Computed values

Formula & Space group & Case & Method & Remark & Result & observed \\
\hline
FeScO₃ & R32 & using the FeGaO₃ cell parameters & PBEsol0 & - & total magnetic moment per atom 0.00 μB/atom & - \\
ZrSn₂N₄ & R3m & - & PBEsol & - & c13 118.3 GPa; c33 308.2 GPa; c44 73.03 GPa; Poisson's ratio from the Hill-averaged bulk and shear moduli 0.307; polycrystalline longitudinal sound velocity 6.579 km s⁻¹; speed of sound (shear waves, polycrystal) 3.472 km s⁻¹ & - \\
ZrVN2 & Pmmn & - & PET-OMat-S (machine-learned potential) & - & E_f -1.35 eV per atom & - \\
cubic SrZrO₃ & Pm3̄m & - & PBE & without LO-TO splitting & maximum zone-center phonon frequency (no LO-TO splitting) 538 cm-1 & - \\
SnSb2O4 & R-3m & - & r2SCAN+D3(BJ) & - & calculated Eg 0.00 eV & - \\
Y2O3 & P6/mmm & started as P321 & HSE06@PBE & - & calculated minimum vertical band gap 3.966 eV & Y2O3 (Ia-3): band gap = 5.6 eV (approximate value) \\
Sn₃Ge₂Si & Cm & - & PET-MAD-S 1.6 (machine-learned potential) & - & volume per atom 28.3 Å3/atom & - \\
CoNiSi4 & P4/mmm & at 1.5 GPa & LDA & - & volume per atom 12.2 Å3/atom & - \\
ordered AlTe₀.₅Se₀.₂₅S₀.₂₅ & P3m1 & - & PBE+D3(BJ) & - & direction-averaged hole mass mh (harmonic mean) 0.338 m_e & - \\
ordered NaTa₀.₅Nb₀.₅O₃ & P4/mmm & - & PBE0@PBE & - & calculated Eg 4.38 eV & - \\
TaSi₅C₆ & P3m1 & -2.4% biaxial strain parallel to (112̄0) & PBEsol & - & calculated Eg 0.00 eV & - \\
HgZnSe2 & P3m1 & - & PBEsol & - & cell length a 4.143 angstrom; lattice parameter c 20.60 angstrom; mass density 6.898 g/cm3; average nearest-neighbor distance ⟨dNN⟩ 2.509 angstrom; minimum distance from Zn to its nearest neighbors 2.429 angstrom; longest Zn–X distance (X = first-shell neighbor) 2.503 angstrom & - \\
ZrTiSi2 & Pmc21 & +1% uniaxial strain along [100] & LDA & - & DOS within ~0.2 eV of EF 0.290 states/eV per atom; total energy per atom referenced to zero strain 0.929 meV per atom; uniaxial stress (+ tensile, − compressive) 2.086 GPa & - \\
Sr₂TaSnO₆ & P4/mmm & - & MACE-MPA-0 (machine-learned potential) & - & c44 55.37 GPa & - \\
Si₄GeC₃ & Cm & - & revPBE & - & DOS within ~0.2 eV of EF 0.133 states/eV per atom & - \\
AuCu₂ & I4/mmm & - & PBE & - & volume per atom 14.0 Å3/atom & - \\
TlCuSnN₂ & P4̄m2 & - & LDA & - & E_f 0.58 eV per atom & - \\
ordered Mg₀.₅Zn₀.₅O & P3m1 & - & LDA & - & E_f -2.46 eV per atom & - \\
ordered Sn₀.₈Ge₀.₂Se₀.₂Te₀.₈ & R3m & (0001) plane strained biaxially by +2.4%, remaining dimensions unchanged & PET-OMAD-S (machine-learned potential) & - & total energy per atom referenced to zero strain 9.135 meV per atom; mean in-plane normal stress in the tension-positive convention 1.987 GPa & - \\
alpha-Al₂O₃ & - & under 9 GPa pressure & PBEsol & - & volume per atom 8.3 Å3/atom & Al2O3 (R-3c) at ambient pressure: volume = 8.50 Å³/atom (diffraction) \\
IrAl & P3m1 & -1% biaxial strain in the (0001) plane & PBE & - & volume per atom 14.4 Å3/atom & - \\
Sn3Sb2 & Pn-3m & on the lattice of Zn3Sb2 & PBEsol & - & average nearest-neighbor distance ⟨dNN⟩ 2.706 angstrom; mean distance d_avg of the 4 nearest atoms from the Sn site 2.706 angstrom & - \\
o-HfO₂ & Pca2₁ & uniaxial [010] strain of -0.8% & vdW-DF & - & volume per atom 11.6 Å3/atom & unstrained HfO2 (P21/c): volume = 11.53 Å³/atom (diffraction) \\
TbMn4Co3O12 & Im-3 & - & PBE+U & - & volume per atom 10.3 Å3/atom & - \\
Mg₃PAs & Cmme & uniaxial [001] strain of -1.2% & PET-OMAD-S+D3(BJ) (machine-learned potential) & - & total energy per atom referenced to zero strain 0.907 meV per atom; uniaxial stress (+ tensile, − compressive) -1.130 GPa & - \\
La5Os3CoO16 & P-1 & - & r2SCAN & - & largest atomic spin magnetic moment 2.630 μB & - \\
PdTe2 & - & sheet, +2% biaxial strain in its plane & optB88-vdW & - & lowest zone-center optical phonon frequency (negative if imaginary) 60.70 cm-1 & - \\
PbSi₄Ge₅ & I4̄m2 & - & PBEsol & doubtful: it includes the strain energy of another functional's geometry & E_f 0.12 eV per atom & - \\
TaSbS₅ & I4mm & - & revTPSS & - & DOS within ~0.2 eV of EF 0.420 states/eV per atom & - \\
Li₄CaSe₂I₂ & P4/mmm & - & MACE-MPA-0 (machine-learned potential) & without LO-TO splitting & maximum zone-center phonon frequency (no LO-TO splitting) 425 cm-1 & - \\
NiAs-type MoN & P63/mmc & +1% biaxial strain in the (0001) plane & PBE+rVV10L & - & volume per atom 10.1 Å3/atom & unstrained MoN (P63mc): volume = 10.01 Å³/atom (diffraction) \\
ordered Sc₀.₅In₀.₂₅Al₀.₂₅N & R3̄m & uniaxial [0001] strain of +2% & PET-OMat-S (machine-learned potential) & - & volume per atom 11.3 Å3/atom & - \\